DFT-r2SCAN gives CeCo4B4-type B₄Rh₄Y a cell volume per atom of 11.6 Å³ per atom. As measured, it has a volume of 11.59 Å³/atom (diffraction). r²SCANh gives AuAl₅S₈ (gold aluminum sulfide) (F4̄3m, #216) a magnetization M of 0.00 Bohr magnetons per atom. DD-r²SCANH with spin-orbit coupling gives CdIn2SnP4 (I-42m) an excess of the smallest direct bandgap over the fundamental bandgap at the DD-r2SCANH level of 0.00 eV. r²SCAN+rVV10 gives Al₂C₃N₆ (R3̄c, #167) a density ρ of 2.50 g/cm^3, a formation energy with respect to competing phases of 59 meV per atom and a cohesive energy per atom of 5.97 eV/atom. DFT-r2SCAN gives NiF₃ (nickel fluoride) (Fd3̄m, #227) (remark: only rough, in a semimetal) a ratio of the second-largest to the largest principal plasma energy of 1. DFT-r2SCAN predicts that AgBa₆Li₂N₁₂Re₃ (P2₁/m, #11) has an E_f of -0.90 eV/atom. r²SCAN+rVV10 predicts that TaF₃ (tantalum fluoride) (Pm3̄m, #221) has a magnetization M of 0.50 Bohr magnetons per atom. DFT-r2SCAN gives the (11-20) surface of Bi4CuGeIr7Te3Se8 (R3) (remark: may be polar) a surface formation energy of 0.98 J/m². r²SCAN+rVV10 predicts that Sc2SCl2 (P-3m1) has a plasma energy (minimum over polarisation directions) of 0.35 eV, a ratio of the second-largest to the largest principal plasma energy of 1, a solar absorptance α_s (flat surface) of 44 %, a visible light transmission (VLT) at 10 nm film thickness of 48 %, a −Re(ε)/Im(ε) at a wavelength of 633 nm of 0.00 and a reflectivity R(λ = 633 nm) of 49 %. DFT-r2SCAN gives Ag₂GaO₁₂Te₂YZn₂ (I4₁/acd, #142) (temperature: 300) a r2SCAN Boltzmann-transport lattice thermal conductivity κ_l along the best-conducting direction at 300 K of 2.25 W/(m·K), an isotropic average of the lattice thermal conductivity tensor at 300 K without isotopic disorder (phonon Boltzmann equation, r2SCAN meta-GGA) of 2.10 W/(m·K), a relative weight of four-phonon processes in the scattering of heat-conducting phonons at 300 K (r2SCAN Boltzmann transport) of 8.3 %, a Λ at κ_cum/κ_L = 0.5 (r2SCAN phonon BTE, 300 K) of 53.7 nm, a r2SCAN phonon thermal conductivity in the a direction at 300 K from Boltzmann transport theory of 2.25 W/(m·K) and a b-axis lattice thermal conductivity at 300 K from the Boltzmann transport equation with r2SCAN of 2.25 W/(m·K). DFT-HSE06 gives BCu₂LaS₄ (P3₁21, #152) (temperature: 300) a κ_L along c at 300 K (HSE06, phonon BTE) of 2.65 W/(m·K). DFT-HSE06 predicts that O₂Si (Fdd2, #43) has a calculated energy band gap of 7.60 eV. In the lab, O2Si (phase not stated) shows a band gap of 9.0 eV (300 K). phonons at Γ and the response to a field (r²SCAN) predicts that HNa₃Te (P6₃/mmc, #194) has an AMSET input static dielectric constant ε_0 of 11.9 and a polar phonon effective energy ħω_eff of 28 meV. DFT-r2SCAN gives MnB4 (P42/nmc) a cell volume per atom of 7.1 Å³ per atom. In experiments on MnB4 (C2/m), the volume is 7.33 Å³/atom (diffraction). Boltzmann equation in PET-OMat, on a structure that the potential relaxed and DFT didn't predicts that GdRu₂Sb (gadolinium ruthenium antimonide) (Fm3̄m, #225) (temperature: 300) (remark: without scattering by electrons or spins) has a mean lattice thermal conductivity κ_L at 300 K (BTE, machine learning potential) of 8.01 W/(m·K), a largest eigenvalue of the κ_l tensor at 300 K (MLIP + BTE) of 8.01 W/(m·K), a lowest principal lattice thermal conductivity (LTC) at 300 K from a phonon BTE calculation with a machine learning potential (MLP) of 8.01 W/(m·K), a ratio of maximum to minimum directional lattice thermal conductivity at 300 K from the Boltzmann transport equation with a machine learning interatomic potential of 1.00, an orientation-averaged phonon thermal conductivity at 300 K excluding phonon-isotope scattering (BTE with MLIP force constants) of 8.75 W/(m·K) and a MLIP lattice thermal conductivity in the a direction at 300 K from the phonon BTE of 8.01 W/(m·K). r²SCAN+U, an upper bound predicts that Pb₂FeTaO₆ (lead iron tantalum oxide) (R3, #146) has a polar well depth of 4.7 meV per atom and a ferroelectric switching barrier of 4.7 meV per atom. Boltzmann equation in PET-MAD, on a structure that the potential relaxed and DFT didn't gives As₆PdSi₁₂ (R3̄, #148) (temperature: 300) a phonon ⟨Γ/ω⟩ at 300 K (MLIP, BTE) of 10.32 %. DFT-r2SCAN predicts that MgTi₃N₄ (magnesium titanium nitride) (Pm3̄m, #221) has an rms electron velocity at the Fermi level of 6.90 10⁵ m/s, an ω_p (E ∥ a) of 5.61 eV, a b-axis plasma energy ħω_p of 5.61 eV and a c-axis plasma energy ħω_p of 5.61 eV. DFT-r2SCAN predicts that SrPb₂CdO₆ (strontium lead cadmium oxide) (R3, #146) has a density ρ of 7.91 g/cm^3, a formation energy with respect to competing phases of 13 meV per atom and a cohesive energy per atom of 4.07 eV/atom. optB86b-vdW predicts that Ba₄ZnGaN₄ (barium zinc gallium nitride) (P1̄, #2) has a cell volume per atom of 22.1 Å³ per atom. DFT-PBEsol gives a (101̄0)-oriented surface of C₂MoOTi₂ (P6₃/mmc, #194) a workfunction of 3.68 eV. DFT-r2SCAN gives a (112̄1)-oriented surface of BaMgO₂ (barium magnesium oxide) (P3₁21, #152) a surface formation energy of 1.09 J/m². r²SCANh, of the electrons alone, at long wavelengths gives ordered Hg₀.₅Zn₀.₅SiAs₁.₅P₀.₅ (Pc, #7) a Δn of 0.068 and a n of 3.307. DFT-r2SCAN gives RuOs3 (P63/mmc) a G of 263 GPa and a Young's modulus of 649 GPa. r²SCAN+rVV10 gives CoFeSbSnTa₂ (R3m, #160) a density ρ of 11.60 g/cm^3, a formation energy with respect to competing phases of 1 meV per atom and a cohesive energy per atom of 5.71 eV/atom. derived from HSE06 and from r²SCAN's bands fitted to HSE06's (with spin-orbit coupling) gives BeGeN2 (Pna21) a calculated electronic band gap E_g with SOC included of 5.03 eV. Measurements on BeGeN2 (Pmc21) find a band gap of 4.9 eV (powder, diffuse reflectance). DFT-r2SCAN gives NaLiSrMgF6 (P21) a cell volume per atom of 11.8 Å³ per atom. r²SCAN+rVV10 predicts that CsAgSe (P4/nmm) has a cell volume per atom of 29.8 Å³ per atom. r²SCAN+U predicts that Mg₄VO₅ (magnesium vanadium oxide) (P3̄m1, #164) has a density ρ of 4.01 g/cm^3 and a formation energy with respect to competing phases of 6 meV per atom. DFT-r2SCAN predicts that ZnAl3GeN5 (P21) has a magnetization M of 0.00 Bohr magnetons per atom. r²SCAN+rVV10 gives Y2RhTa3O6F12 (P-3) a density ρ of 5.51 g/cm^3, a formation energy with respect to competing phases of 105 meV per atom and a cohesive energy per atom of 6.17 eV/atom. DFT-r2SCAN gives MgGeP2 (I-42d) (temperature: 300) a r2SCAN Boltzmann-transport lattice thermal conductivity κ_l along the best-conducting direction at 300 K of 25.80 W/(m·K), an isotropic average of the lattice thermal conductivity tensor at 300 K without isotopic disorder (phonon Boltzmann equation, r2SCAN meta-GGA) of 24.96 W/(m·K), a relative weight of four-phonon processes in the scattering of heat-conducting phonons at 300 K (r2SCAN Boltzmann transport) of 6.4 %, a Λ at κ_cum/κ_L = 0.5 (r2SCAN phonon BTE, 300 K) of 195.7 nm, a r2SCAN phonon thermal conductivity in the a direction at 300 K from Boltzmann transport theory of 22.54 W/(m·K) and a b-axis lattice thermal conductivity at 300 K from the Boltzmann transport equation with r2SCAN of 22.54 W/(m·K).